Computed values

Crystal	Space group	Case	experimental value	Functional	Remark	Computed band gap E_g [eV]
InGaS3	R3c	+3% shear strain between [11-20] and [1-100]	unstrained InGaS3 (P61): band gap = 2.73 eV (imaging spectroscopic ellipsometry)	HSE06@PBE	doubtful: the step to a band edge, which was taken from another method's bands, may not hold here	0.93
Cu3Au-type CdPt3	-	-	-	RPBE	-	0.00